Formula & Symmetry & Case & Theory & Remark & Result & experiment \\
\hline
Nb6CoRh & P-4m2 & - & DFT (PBEsol) & - & E_f -0.18 eV per atom & - \\
La-326 & I4/mmm & P = 2 GPa & DFT (PBEsol) & - & DOS near E_F (about ±0.4 eV) 0.485 states/eV per atom & - \\
Fe2Co2Pd3 & R3m & - & EAM (force field) & without LO-TO splitting & top zone-centre optical mode 269 cm-1 & - \\
CeMnNiGe2 & I-4m2 & - & MACE-MPA-0 (machine-learned potential) & - & E_f -0.55 eV per atom & - \\
LuAl2GaN4 & Cmmm & - & DFT (r2SCAN) & - & volume per atom 10.0 Å3/atom & - \\
MgAg2GeTe4 & C2 & - & DFT (r2SCAN) & - & energy relative to the ordered I-42m structure -10.92 meV per atom & - \\
V10Fe & C2/m & - & hybrid DFT (HSE06) & - & computed band-gap energy 0.00 eV & - \\
In3Se & R-3m & - & HSEsol & - & volume per atom 25.6 Å3/atom & - \\
YAgTe2 & C2/m & - & DD-RSH-CAM & - & computed minimum vertical band gap 1.756 eV & - \\
LiTlTiF6 & P312 & - & SevenNet-0 (machine-learned potential) & - & c44 12.10 GPa; Poisson's ratio (Voigt–Reuss–Hill average) 0.303; aggregate compressional wave velocity V_P 3.119 km s⁻¹; polycrystalline transverse sound velocity 1.657 km s⁻¹; Θ_D (elastic) 215.0 K & - \\
Al2Te3 & Imm2 & - & AM05 & - & volume per atom 32.4 Å3/atom & - \\
ZrCo4Al5 & P4/mmm & - & DFT (r2SCAN) & - & volume per atom 12.7 Å3/atom & - \\
La3Cr2N6 & I4/mmm & AFM, alternating (100) planes & DFT (r2SCAN) & - & mass per unit volume 6.743 g/cm^3; mean nearest-neighbour (NN) spacing 2.075 Å & - \\
ordered Hf0.5Ti0.5O2 & Pm & - & DFT (r2SCAN) & - & B_0 228 GPa & Hf0.5Ti0.5O2 (columbite-type (alpha-PbO2), disordered cations, Pbcn): bulk modulus 147 GPa (ceramic, 300 K, high-pressure x-ray diffraction) \\
Y5N & R-3m & - & SevenNet-l3i5 (machine-learned potential) & - & Hill shear modulus 14.75 GPa; Young's modulus (Voigt–Reuss–Hill average) 40.51 GPa; c11 84.87 GPa; c12 42.18 GPa; c13 36.50 GPa; c33 80.86 GPa & - \\
CoPt6In & P4/mmm & - & PBEsol+SOC & not the ground state & net spin moment 0.37 Bohr magnetons per atom & - \\
NbSnSe4 & - & sheet, +2% biaxial strain in its plane & DFT (r2SCAN) & - & work function φ 5.63 eV & - \\
TaMoCN & P3m1 & ordering with P3m1 symmetry, 19% of pairs unlike & DFT (r2SCAN) & - & DOS near E_F (about ±0.4 eV) 0.375 states/eV per atom; energy per atom referenced to the P3m1-ordered phase with 12% unlike pairs 11.80 meV per atom & - \\
silicon ditelluride & Pa-3 & under uniaxial strain of +0.8% in the [111] direction & HISS & - & computed band-gap energy 0.00 eV & - \\
Pt4AgZn3 & I4/mmm & fixed Pt4CuZn3 cell & DFT (r2SCAN) & - & mean nearest-neighbour (NN) spacing 2.622 Å; average distance from the Ag site to its 12 nearest neighbors 2.760 Å & - \\
HfPd6Ge6 & P6/mmm & - & PET-OMat-S (machine-learned potential) & without LO-TO splitting & top zone-centre optical mode 275 cm-1 & - \\
half-Heusler TiPtGe & - & (110) biaxial strain, ε = +1.2% & hybrid DFT (HSE06) & - & mass per unit volume 9.916 g/cm^3; mean nearest-neighbour (NN) spacing 2.569 Å; shortest Ge–X distance (X in the first shell) 2.571 Å; maximum first-shell bond length around germanium 2.589 Å; lattice strain Δd/d_0 of the (110) planes -1.006 % & - \\
C6H6N4O2 & P-1 & P = 4 GPa & HSE06+D3 & - & volume per atom 8.0 Å3/atom & C6H6N4O2 (P-1) at ambient pressure: volume 9.31 Å³/atom (153 K, diffraction) \\
Ga2Se2Te & I41md & -1% biaxial strain in the (100) plane & MS2 & - & directionally averaged hole effective mass (harmonic mean) 0.461 mₑ; strain-induced change in total energy 1.171 meV per atom; average of the two in-plane principal stresses (tension taken as positive) -0.564 GPa & - \\